{"formula": "hexagonal B4 W1 Zr1", "sg": "P-6m2", "xc": "WC", "density of states within about 0.4 eV of the Fermi energy [states/eV per atom]": 0.192}
{"formula": "hexagonal GaN", "case": "[0001] axis strained by -1.5%, remaining dimensions unchanged", "xc": "HSE06@PBE", "calculated energy band gap [eV]": 3.3, "experiment": "unstrained GaN (wurtzite, P63mc): band gap = 3.4 eV (at Γ)"}
{"formula": "Sr2NbTiO6", "sg": "P4/mmm", "xc": "MACE-MPA-0 (machine-learned potential)", "remark": "without LO-TO splitting", "highest Γ-point phonon frequency [cm⁻¹]": 562}
{"formula": "cubic Au1 Pd1 Zn2", "sg": "Fm-3m", "xc": "DFT (PBE)", "density of states within about 0.2 eV of the Fermi energy [states/eV per atom]": 0.322, "mean Fermi velocity ⟨vF⟩ [10⁵ m/s]": 11.13}
{"formula": "KYCrO3", "sg": "Imm2", "xc": "BLYP", "remark": "not the ground state", "density of states within about 0.2 eV of the Fermi energy [states/eV per atom]": 0.407, "degree of spin polarisation around EF [%]": 74.05, "maximum local spin moment [Bohr magnetons]": 2.751}
{"formula": "zinc-blende CdSe", "sg": "F-43m", "xc": "PBEsol+D3(BJ)", "remark": "without LO-TO splitting", "highest Γ-point phonon frequency [cm⁻¹]": 187, "experiment": "zone-centre TO phonon = 169 cm⁻¹ (zincblende, 300 K)"}
{"formula": "tetragonal LaOF", "sg": "P4/nmm", "xc": "DFT (PBEsol)", "E_f [eV/atom]": -3.8, "experiment": "LaOF (R-3m): formation enthalpy = -1211 kJ/mol (powder, 298 K, oxide melt drop solution calorimetry)"}
{"formula": "AlLuO3", "sg": "P3m1", "xc": "DFT (PBE)", "E_f [eV/atom]": -3.0}
{"formula": "β-Si3N4", "xc": "DFT (PBE)", "calculated energy band gap [eV]": 4.3, "experiment": "Si3N4 (Fd-3m): band gap = 4.85 eV (powder, soft X-ray emission and absorption)"}
{"formula": "monoclinic Ge2 O6 Sn1", "sg": "C2", "case": "biaxial ε∥ = +2%, (010) plane", "xc": "DFT (PBEsol)", "lattice parameter a [Å]": 9.278, "cell parameter along the b axis [Å]": 4.870, "c [Å]": 5.997, "ρ [g/cm^3]": 4.411, "maximum distance from O to its first-shell neighbors [Å]": 1.954, "strain along the (010) plane normal [%]": -1.344}
{"formula": "monoclinic K2 Nb1 O6 V1", "sg": "Pm", "xc": "DFT (PBEsol)", "lowest zone-centre optic mode frequency (negative when imaginary) [cm⁻¹]": -323.6}
{"formula": "orthorhombic N2 Nb1 Ta1", "sg": "Pmma", "case": "under uniaxial strain of -0.5% in the [010] direction", "xc": "vdW-DF", "density of states within about 0.2 eV of the Fermi energy [states/eV per atom]": 0.180}
{"formula": "monoclinic Mg1 O4 Si1 Zn1", "sg": "C2/m", "case": "under uniaxial strain of -2% in the [010] direction", "xc": "rigid-ion Morse (force field)", "volume per atom [Å3/atom]": 11}
{"formula": "monoclinic Ga1 N5 Sc4", "sg": "C2/m", "xc": "PET-MAD-S 1.6+D3(BJ) (machine-learned potential)", "remark": "without LO-TO splitting", "highest Γ-point phonon frequency [cm⁻¹]": 642}
{"formula": "Li2TaNbO6", "sg": "R3", "case": "+2% uniaxial strain along [0001]", "xc": "DFT (PBEsol)", "lattice parameter a [Å]": 5.110, "c [Å]": 14.07, "ρ [g/cm^3]": 6.009, "nearest-neighbor distance averaged over all atoms [Å]": 1.930, "distance from niobium to the closest atom in its first coordination shell [Å]": 1.896, "maximum distance from Nb to its first-shell neighbors [Å]": 2.101}
{"formula": "orthorhombic Mg1 O3 Zn2", "sg": "Cmc2_1", "case": "shear strain of +4.5% between the [010] and [100] directions", "xc": "LDA+U", "electron band mass [mₑ]": 0.27}
{"formula": "Ge1 Sb2 Te4", "case": "isolated sheet", "xc": "DFT (PBE)", "electron band mass [mₑ]": 0.09}
{"formula": "rhombohedral I2 Mg1", "sg": "R-3m", "case": "biaxial ε∥ = -0.8%, (0001) plane", "xc": "SevenNet-l3i5+D3(BJ) (machine-learned potential)", "energy relative to the unstrained structure [meV/atom]": 0.786, "average in-plane normal stress (+ tensile, − compressive) [GPa]": -0.473}
{"formula": "rhombohedral Al2 As1 Sb1", "sg": "R3m", "xc": "DFT (PBE)", "E_f [eV/atom]": -0.3}
{"formula": "rhombohedral Mg2 O6 Si1 Zr1", "sg": "R3", "xc": "rigid-ion Morse (force field)", "C44 [GPa]": 52.20, "Poisson's ratio from the Hill-averaged bulk and shear moduli": 0.298, "polycrystalline longitudinal elastic wave velocity vl [km/s]": 7.859, "isotropic aggregate VS [km/s]": 4.217, "θD from elastic constants [K]": 639.7}
{"formula": "Ga2TeSe", "sg": "R3m", "xc": "PBE+D3(BJ)", "GH [GPa]": 17.67, "Hill-averaged Young's modulus [GPa]": 44.18, "C11 [GPa]": 79.62, "C12 [GPa]": 20.09, "C13 [GPa]": 12.79}
{"formula": "CuAu-ordered GaAlAs2", "sg": "P-4m2", "xc": "hybrid DFT (HSE06)", "calculated Eg^dir [eV]": 1.543}
{"formula": "EuCoGa4", "sg": "Cmcm", "xc": "PBE+U", "lattice parameter a [Å]": 4.157, "cell parameter along the b axis [Å]": 16.14, "c [Å]": 6.616}
{"formula": "WSSe", "case": "sheet, +3% uniaxial strain in its plane, at right angles to a shortest lattice vector", "xc": "DFT (PBEsol)", "resulting in-plane strain in the transverse direction [%]": -0.505}